compound & symmetry & functional & result & expt. \\
\hline
BeCdSn$_{2}$As$_{4}$ & I$\bar{4}$2m, No. 121 & Boltzmann equation in r²SCAN+rVV10 & fraction of the phonon thermal conductivity carried by interband tunneling at 300 K (r2SCAN BTE) 0.50 %; κ$_{L}$ anisotropy (max/min) at 300 K from the r²SCAN phonon BTE 1.29; lattice thermal conductivity along the least conductive direction at 300 K (BTE, r2SCAN) 11.55 W m-1 K-1; mean relative spectral width of the phonon modes at 300 K from Boltzmann transport theory at the r²SCAN level 0.54 %; isotropically averaged lattice contribution to the thermal conductivity at 300 K (vdW-corrected r2SCAN) 13.8 W m-1 K-1 & - \\
Bi$_{2}$Nb$_{3}$Te$_{5}$ & R3m, No. 160 & Boltzmann equation in r²SCAN+rVV10 & fraction of the phonon thermal conductivity carried by interband tunneling at 300 K (r2SCAN BTE) 1.88 %; κ$_{L}$ anisotropy (max/min) at 300 K from the r²SCAN phonon BTE 1.02; lattice thermal conductivity along the least conductive direction at 300 K (BTE, r2SCAN) 6.61 W m-1 K-1; mean relative spectral width of the phonon modes at 300 K from Boltzmann transport theory at the r²SCAN level 0.56 %; mean κ$_{lat}$ at T = 300 K obtained by solving the phonon Boltzmann equation with r2SCAN force constants 6.66 W m-1 K-1 & - \\
Al$_{4}$Si$_{3}$O$_{12}$ & Pnma, No. 62 & Boltzmann equation in r²SCAN & fraction of the phonon thermal conductivity carried by interband tunneling at 300 K (r2SCAN BTE) 16.59 %; κ$_{L}$ anisotropy (max/min) at 300 K from the r²SCAN phonon BTE 1.66; lattice thermal conductivity along the least conductive direction at 300 K (r2SCAN) 4.30 W m-1 K-1; mean relative spectral width of the phonon modes at 300 K from Boltzmann transport theory at the r²SCAN level 1.43 %; mean κ$_{lat}$ at T = 300 K obtained by solving the phonon Boltzmann equation with r2SCAN force constants 5.53 W m-1 K-1 & - \\
Ca3SbBO3 & P63/mmc & Boltzmann equation in r²SCAN & fraction of the phonon thermal conductivity carried by interband tunneling at 300 K (r2SCAN BTE) 9.61 %; κ$_{L}$ anisotropy (max/min) at 300 K from the r²SCAN phonon BTE 1.17; lattice thermal conductivity along the least conductive direction at 300 K (BTE, r2SCAN) 2.59 W m-1 K-1; mean relative spectral width of the phonon modes at 300 K from Boltzmann transport theory at the r²SCAN level 4.49 %; orientationally averaged κ$_{lat}$ at 300 K from r2SCAN 2.7 W m-1 K-1 & - \\
Zn$_{5}$SeS$_{4}$ & I$\bar{4}$m2, No. 119 & Boltzmann equation in r²SCAN & fraction of the phonon thermal conductivity carried by interband tunneling at 300 K (r2SCAN BTE) 1.08 %; κ$_{L}$ anisotropy (max/min) at 300 K from the r²SCAN phonon BTE 1.33; lattice thermal conductivity along the least conductive direction at 300 K (BTE, r2SCAN) 14.83 W m-1 K-1; mean relative spectral width of the phonon modes at 300 K from Boltzmann transport theory at the r²SCAN level 1.73 %; orientationally averaged κ$_{lat}$ at 300 K from r2SCAN 18.1 W m-1 K-1 & - \\
Aurivillius-phase Bi$_{2}$W$_{2}$O$_{9}$ & Pbcn, No. 60 & Boltzmann equation in r²SCAN & fraction of the phonon thermal conductivity carried by interband tunneling at 300 K (r2SCAN BTE) 31.00 %; mean relative spectral width of the phonon modes at 300 K from Boltzmann transport theory at the r²SCAN level 3.40 % & - \\
CsVN$_{2}$ & C2/c, No. 15 & Boltzmann equation in r²SCAN & fraction of the phonon thermal conductivity carried by interband tunneling at 300 K (r2SCAN BTE) 2.15 %; κ$_{L}$ anisotropy (max/min) at 300 K from the r²SCAN phonon BTE 29.68; lattice thermal conductivity along the least conductive direction at 300 K (BTE, r2SCAN) 1.02 W m-1 K-1; mean relative spectral width of the phonon modes at 300 K from Boltzmann transport theory at the r²SCAN level 4.58 %; orientationally averaged κ$_{lat}$ at 300 K from r2SCAN 10.8 W m-1 K-1 & - \\
Cu$_{2}$In$_{2}$SeS$_{3}$ & C2, No. 5 & Boltzmann equation in r²SCAN & fraction of the phonon thermal conductivity carried by interband tunneling at 300 K (r2SCAN BTE) 1.55 %; κ$_{L}$ anisotropy (max/min) at 300 K from the r²SCAN phonon BTE 1.20; lattice thermal conductivity along the least conductive direction at 300 K (BTE, r2SCAN) 6.36 W m-1 K-1; mean relative spectral width of the phonon modes at 300 K from Boltzmann transport theory at the r²SCAN level 2.80 %; orientationally averaged κ$_{lat}$ at 300 K from r2SCAN 6.9 W m-1 K-1 & - \\
Be2SnGeP4 & I-4 & Boltzmann equation in r²SCAN & fraction of the phonon thermal conductivity carried by interband tunneling at 300 K (r2SCAN BTE) 0.15 %; κ$_{L}$ anisotropy (max/min) at 300 K from the r²SCAN phonon BTE 1.16; lattice thermal conductivity along the least conductive direction at 300 K (BTE, r2SCAN) 35.66 W m-1 K-1; mean relative spectral width of the phonon modes at 300 K from Boltzmann transport theory at the r²SCAN level 0.27 %; mean κ$_{lat}$ at T = 300 K obtained by solving the phonon Boltzmann equation with r2SCAN force constants 39.51 W m-1 K-1 & - \\
KGaAl$_{2}$SnP$_{4}$ & P3m1, No. 156 & Boltzmann equation in r²SCAN+rVV10 & fraction of the phonon thermal conductivity carried by interband tunneling at 300 K (r2SCAN BTE) 0.67 %; lattice thermal conductivity anisotropy κ$_{max}$/κ$_{min}$ at 300 K (dispersion-corrected r2SCAN) 6.3; lowest directional κ$_{L}$ at 300 K (r2SCAN+vdW) 2.11 W m-1 K-1; r2SCAN+vdW average phonon linewidth-to-frequency ratio at 300 K 0.6 %; mean κ$_{lat}$ at T = 300 K obtained by solving the phonon Boltzmann equation with r2SCAN force constants 9.64 W m-1 K-1 & - \\
ZnSiAsP & I212121 & Boltzmann equation in r²SCAN & fraction of the phonon thermal conductivity carried by interband tunneling at 300 K (r2SCAN BTE) 0.41 %; κ$_{L}$ anisotropy (max/min) at 300 K from the r²SCAN phonon BTE 1.08; lattice thermal conductivity along the least conductive direction at 300 K (BTE, r2SCAN) 19.06 W m-1 K-1; mean relative spectral width of the phonon modes at 300 K from Boltzmann transport theory at the r²SCAN level 0.71 %; mean κ$_{lat}$ at T = 300 K obtained by solving the phonon Boltzmann equation with r2SCAN force constants 19.93 W m-1 K-1 & - \\
Cs$_{6}$Rb$_{2}$HfSnO$_{8}$ & Pc, No. 7 & Boltzmann equation in r²SCAN & fraction of the phonon thermal conductivity carried by interband tunneling at 300 K (r2SCAN BTE) 50.00 %; κ$_{L}$ anisotropy (max/min) at 300 K from the r²SCAN phonon BTE 1.14; lattice thermal conductivity along the least conductive direction at 300 K (BTE, r2SCAN) 0.53 W m-1 K-1; mean relative spectral width of the phonon modes at 300 K from Boltzmann transport theory at the r²SCAN level 7.90 %; orientationally averaged κ$_{lat}$ at 300 K from r2SCAN 0.55 W m-1 K-1 & - \\
Cd$_{2}$GeSiP$_{4}$ & I$\bar{4}$, No. 82 & Boltzmann equation in r²SCAN & fraction of the phonon thermal conductivity carried by interband tunneling at 300 K (r2SCAN BTE) 0.43 %; r2SCAN anisotropy ratio (max/min) of the lattice thermal conductivity κ$_{L}$ at 300 K 1.1; lattice thermal conductivity along the least conductive direction at 300 K (r2SCAN) 12.36 W m-1 K-1; mean relative phonon linewidth at 300 K (r2SCAN) 0.9 %; mean κ$_{lat}$ at T = 300 K obtained by solving the phonon Boltzmann equation with r2SCAN force constants 13.00 W m-1 K-1 & - \\
YRhB2O6 & C2/c & Boltzmann equation in r²SCAN & fraction of the phonon thermal conductivity carried by interband tunneling at 300 K (r2SCAN BTE) 3.51 %; κ$_{L}$ anisotropy (max/min) at 300 K from the r²SCAN phonon BTE 1.34; lattice thermal conductivity along the least conductive direction at 300 K (BTE, r2SCAN) 11.06 W m-1 K-1; mean relative spectral width of the phonon modes at 300 K from Boltzmann transport theory at the r²SCAN level 1.67 %; mean κ$_{lat}$ at T = 300 K obtained by solving the phonon Boltzmann equation with r2SCAN force constants 12.38 W m-1 K-1 & - \\
chalcopyrite zinc tin arsenide & - & Boltzmann equation in r²SCAN+rVV10 & fraction of the phonon thermal conductivity carried by interband tunneling at 300 K (r2SCAN BTE) 1.17 %; κ$_{L}$ anisotropy (max/min) at 300 K from the r²SCAN phonon BTE 1.06; lattice thermal conductivity along the least conductive direction at 300 K (BTE, r2SCAN) 17.69 W m-1 K-1; mean relative spectral width of the phonon modes at 300 K from Boltzmann transport theory at the r²SCAN level 1.13 %; isotropically averaged lattice contribution to the thermal conductivity at 300 K (vdW-corrected r2SCAN) 18.02 W m-1 K-1 & thermal conductivity = 15 W/(m K) (chalcopyrite, 300 K) \\
CuPt-ordered InGaP2 & R3m & Boltzmann equation in r²SCAN & fraction of the phonon thermal conductivity carried by interband tunneling at 300 K (r2SCAN BTE) 0.19 %; κ$_{L}$ anisotropy (max/min) at 300 K from the r²SCAN phonon BTE 1.08; lattice thermal conductivity along the least conductive direction at 300 K (BTE, r2SCAN) 42.45 W m-1 K-1; mean relative spectral width of the phonon modes at 300 K from Boltzmann transport theory at the r²SCAN level 0.49 %; mean κ$_{lat}$ at T = 300 K obtained by solving the phonon Boltzmann equation with r2SCAN force constants 44.64 W m-1 K-1 & - \\
Gd$_{6}$WO$_{12}$ & R$\bar{3}$, No. 148 & Boltzmann equation in r²SCAN & fraction of the phonon thermal conductivity carried by interband tunneling at 300 K (r2SCAN BTE) 10.94 %; mean relative spectral width of the phonon modes at 300 K from Boltzmann transport theory at the r²SCAN level 2.56 % & - \\
CsBaP & Pbcn, No. 60 & Boltzmann equation in r²SCAN+rVV10 & fraction of the phonon thermal conductivity carried by interband tunneling at 300 K (r2SCAN BTE) 23.42 %; κ$_{L}$ anisotropy (max/min) at 300 K from the r²SCAN phonon BTE 1.21; lattice thermal conductivity along the least conductive direction at 300 K (BTE, r2SCAN) 0.58 W m-1 K-1; mean relative spectral width of the phonon modes at 300 K from Boltzmann transport theory at the r²SCAN level 2.70 %; isotropically averaged lattice contribution to the thermal conductivity at 300 K (vdW-corrected r2SCAN) 0.66 W m-1 K-1 & - \\
ZrSn$_{3}$O$_{8}$ & P2, No. 3 & Boltzmann equation in r²SCAN & fraction of the phonon thermal conductivity carried by interband tunneling at 300 K (r2SCAN BTE) 2.00 %; κ$_{L}$ anisotropy (max/min) at 300 K from the r²SCAN phonon BTE 1.31; lattice thermal conductivity along the least conductive direction at 300 K (BTE, r2SCAN) 13.35 W m-1 K-1; mean relative spectral width of the phonon modes at 300 K from Boltzmann transport theory at the r²SCAN level 1.00 %; orientationally averaged κ$_{lat}$ at 300 K from r2SCAN 15.7 W m-1 K-1 & - \\
La$_{3}$Cu$_{3}$Sb$_{4}$ & I$\bar{4}$3d, No. 220 & Boltzmann equation in r²SCAN & fraction of the phonon thermal conductivity carried by interband tunneling at 300 K (r2SCAN BTE) 10.65 %; κ$_{L}$ anisotropy (max/min) at 300 K from the r²SCAN phonon BTE 1.00; lattice thermal conductivity along the least conductive direction at 300 K (BTE, r2SCAN) 2.65 W m-1 K-1; mean relative spectral width of the phonon modes at 300 K from Boltzmann transport theory at the r²SCAN level 1.07 %; mean κ$_{lat}$ at T = 300 K obtained by solving the phonon Boltzmann equation with r2SCAN force constants 2.65 W m-1 K-1 & thermal conductivity = 2.5 W/(m K) (300 K, less the electrons' part) \\
CsTlZnSiTe$_{4}$ & C2/c, No. 15 & Boltzmann equation in r²SCAN & fraction of the phonon thermal conductivity carried by interband tunneling at 300 K (r2SCAN BTE) 52.41 %; mean relative spectral width of the phonon modes at 300 K from Boltzmann transport theory at the r²SCAN level 6.35 % & - \\
AgMg2InSe4 & Cm & Boltzmann equation in r²SCAN+rVV10 & fraction of the phonon thermal conductivity carried by interband tunneling at 300 K (r2SCAN BTE) 10.49 %; κ$_{L}$ anisotropy (max/min) at 300 K from the r²SCAN phonon BTE 1.83; lattice thermal conductivity along the least conductive direction at 300 K (BTE, r2SCAN) 0.82 W m-1 K-1; mean relative spectral width of the phonon modes at 300 K from Boltzmann transport theory at the r²SCAN level 4.80 %; mean κ$_{lat}$ at T = 300 K obtained by solving the phonon Boltzmann equation with r2SCAN force constants 1.12 W m-1 K-1 & - \\
BeGeN$_{2}$ & Pmc2$_{1}$, No. 26 & Boltzmann equation in r²SCAN & fraction of the phonon thermal conductivity carried by interband tunneling at 300 K (r2SCAN BTE) 0.00 %; κ$_{L}$ anisotropy (max/min) at 300 K from the r²SCAN phonon BTE 2.07; lattice thermal conductivity along the least conductive direction at 300 K (BTE, r2SCAN) 56.17 W m-1 K-1; mean relative spectral width of the phonon modes at 300 K from Boltzmann transport theory at the r²SCAN level 0.20 %; orientationally averaged κ$_{lat}$ at 300 K from r2SCAN 77.7 W m-1 K-1 & - \\
BaGe2O5 & Cmce & Boltzmann equation in r²SCAN & fraction of the phonon thermal conductivity carried by interband tunneling at 300 K (r2SCAN BTE) 6.80 %; mean relative spectral width of the phonon modes at 300 K from Boltzmann transport theory at the r²SCAN level 1.73 % & - \\
YGeSbTe$_{4}$ & P2$_{1}$/m, No. 11 & Boltzmann equation in r²SCAN+rVV10 & fraction of the phonon thermal conductivity carried by interband tunneling at 300 K (r2SCAN BTE) 5.00 %; κ$_{L}$ anisotropy (max/min) at 300 K from the r²SCAN phonon BTE 3.77; lattice thermal conductivity along the least conductive direction at 300 K (BTE, r2SCAN) 0.80 W m-1 K-1; mean relative spectral width of the phonon modes at 300 K from Boltzmann transport theory at the r²SCAN level 1.40 %; mean κ$_{lat}$ at T = 300 K obtained by solving the phonon Boltzmann equation with r2SCAN force constants 2.17 W m-1 K-1 & - \\
KAg3Sn4Ge3Si3As12 & P1 & Boltzmann equation in r²SCAN+rVV10 & fraction of the phonon thermal conductivity carried by interband tunneling at 300 K (r2SCAN BTE) 19.37 %; κ$_{L}$ anisotropy (max/min) at 300 K from the r²SCAN phonon BTE 1.18; lattice thermal conductivity along the least conductive direction at 300 K (BTE, r2SCAN) 0.77 W m-1 K-1; mean relative spectral width of the phonon modes at 300 K from Boltzmann transport theory at the r²SCAN level 1.71 %; mean κ$_{lat}$ at T = 300 K obtained by solving the phonon Boltzmann equation with r2SCAN force constants 0.82 W m-1 K-1 & - \\
BaSm2PdO5 & P4/mbm & Boltzmann equation in r²SCAN & fraction of the phonon thermal conductivity carried by interband tunneling at 300 K (r2SCAN BTE) 13.00 %; κ$_{L}$ anisotropy (max/min) at 300 K from the r²SCAN phonon BTE 1.20; lattice thermal conductivity along the least conductive direction at 300 K (BTE, r2SCAN) 3.04 W m-1 K-1; mean relative phonon linewidth at 300 K (r2SCAN) 2.8 %; orientationally averaged κ$_{lat}$ at 300 K from r2SCAN 3.24 W m-1 K-1 & - \\
alpha-germanium monosulfide & - & Boltzmann equation in r²SCAN+rVV10 & fraction of the phonon thermal conductivity carried by interband tunneling at 300 K (r2SCAN BTE) 3.00 %; κ$_{L}$ anisotropy (max/min) at 300 K from the r²SCAN phonon BTE 5.81; lattice thermal conductivity along the least conductive direction at 300 K (BTE, r2SCAN) 1.90 W m-1 K-1; mean relative spectral width of the phonon modes at 300 K from Boltzmann transport theory at the r²SCAN level 1.20 %; isotropically averaged lattice contribution to the thermal conductivity at 300 K (vdW-corrected r2SCAN) 5.7 W m-1 K-1 & thermal conductivity = 2 W/(m K) (single crystal, 298 K, approximate) \\
W$_{2}$SeS$_{3}$ & P$\bar{6}$m2, No. 187 & Boltzmann equation in r²SCAN+D4 & fraction of the phonon thermal conductivity carried by interband tunneling at 300 K (r2SCAN BTE) 0.00 %; mean κ$_{lat}$ at T = 300 K obtained by solving the phonon Boltzmann equation with r2SCAN force constants 100.61 W m-1 K-1; r2SCAN+vdW average phonon linewidth-to-frequency ratio at 300 K 0.2 %; lattice thermal conductivity along the least conductive direction at 300 K (BTE, r2SCAN) 1.13 W m-1 K-1; lattice thermal conductivity anisotropy κ$_{max}$/κ$_{min}$ at 300 K (dispersion-corrected r2SCAN) 133.6 & - \\
KNa$_{3}$InGa$_{3}$BiSb$_{15}$ & Pm, No. 6 & Boltzmann equation in r²SCAN+rVV10 & fraction of the phonon thermal conductivity carried by interband tunneling at 300 K (r2SCAN BTE) 17.00 %; κ$_{L}$ anisotropy (max/min) at 300 K from the r²SCAN phonon BTE 3.85; mean relative spectral width of the phonon modes at 300 K from Boltzmann transport theory at the r²SCAN level 4.00 %; mean κ$_{lat}$ at T = 300 K obtained by solving the phonon Boltzmann equation with r2SCAN force constants 0.69 W m-1 K-1 & - \\
AgCd$_{2}$InS$_{4}$ & Cm, No. 8 & Boltzmann equation in r²SCAN+rVV10 & fraction of the phonon thermal conductivity carried by interband tunneling at 300 K (r2SCAN BTE) 9.43 %; κ$_{L}$ anisotropy (max/min) at 300 K from the r²SCAN phonon BTE 1.70; lattice thermal conductivity along the least conductive direction at 300 K (BTE, r2SCAN) 0.92 W m-1 K-1; mean relative spectral width of the phonon modes at 300 K from Boltzmann transport theory at the r²SCAN level 3.30 %; mean κ$_{lat}$ at T = 300 K obtained by solving the phonon Boltzmann equation with r2SCAN force constants 1.14 W m-1 K-1; r²SCAN+rVV10 κ$_{l}$,avg at T = 300 K and grain size d = 20 nm 0.760 W m-1 K-1 & - \\
Ge$_{2}$SiAs & R$\bar{3}$, No. 148 & Boltzmann equation in r²SCAN+D4 & fraction of the phonon thermal conductivity carried by interband tunneling at 300 K (r2SCAN BTE) 1.70 %; mean κ$_{lat}$ at T = 300 K obtained by solving the phonon Boltzmann equation with r2SCAN force constants 14.67 W m-1 K-1; r2SCAN+vdW average phonon linewidth-to-frequency ratio at 300 K 0.5 %; lowest directional κ$_{L}$ at 300 K (r2SCAN+vdW) 13.18 W m-1 K-1; κ$_{L}$ anisotropy (max/min) at 300 K from the r²SCAN phonon BTE 1.34 & - \\